First-principles data

tetragonal BaCaMg in I4mm by r²SCAN → lowest ω_opt(Γ) (< 0 if imaginary) 87.75 cm⁻¹
tetragonal GeHf2Sb2Si in P-4m2 by HSE → density of states within about 0.2 eV of the Fermi energy 0.275 states/eV per atom
rhombohedral InS in R3m, at the lattice parameters of InSe by r2SCAN+D3(BJ) → mean NN distance 2.565 Å, S-site bond length averaged over the 3 nearest neighbours 2.565 Å
monoclinic In2N4SiZn in Pm by r²SCAN → heat of formation -0.34 eV atom⁻¹
tetragonal BaMg2Si2 in I4/mmm by GGA-PBEsol (remark: doubtful: two programs disagree under PBEsol) → free-carrier plasma energy averaged over all directions 2.481 eV, ħω_p,c 2.321 eV, ρλ along the c-axis 41.00 10⁻¹⁶ Ω m²
Ga4BSb5 in I-4m2 by r²SCAN → heat of formation -0.03 eV atom⁻¹
Ca2LaTaSe6 in R-3 by PET-OMat-S (machine-learned potential) → lowest ω_opt(Γ) (< 0 if imaginary) 33.15 cm⁻¹
Ge2As2Te5 in P-3m1, -0.75% uniaxial strain along [11-20] by LDA (remark: doubtful: the gap is so narrow that the bands may be crossed or inverted) → computed minimum vertical band gap 0.283 eV
rhombohedral HgPb4Se2Te3 in R3m by r²SCAN → heat of formation -0.45 eV atom⁻¹
trigonal C6NbSi2W3 in P3m1 by r²SCAN → heat of formation 0.25 eV atom⁻¹
γ-NOTa by r2SCAN+D3(BJ)-ATM → V/N 13.4 Å³/atom [measured: volume 13.51 Å³/atom (diffraction)]
orthorhombic BaCa2Ge2Sr in Pmn21 by r²SCAN (remark: without LO-TO splitting) → highest Γ-point phonon frequency 192 cm⁻¹
CaCoRuGe2 in I-4m2 by PET-OMat-S (machine-learned potential) → bulk modulus B_0 98 GPa
monoclinic Br4GeK2 in C2/m by B3PW91 → computed E_gap 3.56 eV
trigonal As4CaMg5 in P-3m1 by mBEEF → computed minimum vertical band gap 2.112 eV
tetragonal AgClSSr in P4/nmm, -1.2% uniaxial deformation along [001] by GGA-PBEsol → computed minimum vertical band gap 1.277 eV
monoclinic AsLa6P3Se2 in C2, under biaxial strain of +2.4% in the (100) plane by GGA-PBEsol → V/N 27.8 Å³/atom
NiB in I41/amd by TM → V/N 7.9 Å³/atom [measured: NiB (Cmcm): volume 8.02 Å³/atom (diffraction)]
monoclinic CdMgSSe in Pc by optPBE-vdW → heat of formation -0.99 eV atom⁻¹
orthorhombic AlO4P in Cmmm by HSE → computed minimum vertical band gap 5.470 eV
TiSn3Se8 in P2/m, +2.4% uniaxial strain along [100] by rev-vdW-DF2 → V/N 25.9 Å³/atom
tetragonal BaNi2P2 in I4/mmm, under biaxial strain of +3.6% in the (001) plane by r²SCAN (remark: without LO-TO splitting) → highest Γ-point phonon frequency 319 cm⁻¹
tetragonal Pb3Te5Zn2 in I-4m2 by PET-OMat-S (machine-learned potential) → heat of formation -0.28 eV atom⁻¹
orthorhombic Al3Hf2Ir3Mg3Ti in Imm2 by r²SCAN → heat of formation -0.71 eV atom⁻¹
orthorhombic La2PRu in Amm2 by GGA-PBEsol (remark: doubtful) → EPC constant λ 1.595, electronic MFP λ_e (T = 300 K) 1.363 nm
MgSiO3 post-perovskite in Cmcm, +3.38% shear strain between [010] and [100] by r²SCAN → lowest ω_opt(Γ) (< 0 if imaginary) 202.2 cm⁻¹
orthorhombic S in Cmcm by rVV10 (remark: without LO-TO splitting) → highest Γ-point phonon frequency 696 cm⁻¹ [measured: S (orthorhombic (rhombic), Fddd): highest zone-centre phonon 473 cm⁻¹ (polycrystal, 300 K, Raman-active Ag internal mode, Raman scattering)]
tetragonal CdGe2MgP4 in I-4 by GGA-PBEsol → bulk modulus B_0 71 GPa
tetragonal Mo2Ta5 in I4/mmm by OFR2 → density of states within about 0.2 eV of the Fermi energy 1.010 states/eV per atom
SrPdCl4 in I4/mcm by revTPSS → computed E_gap 1.04 eV
cubic F6InMg in Fm-3m by GGA-PBEsol → V/N 16.5 Å³/atom
rhombohedral BaBi2Se4 in R-3m, at the lattice parameters of BaBi2S4 by HSE12 → computed minimum vertical band gap 1.212 eV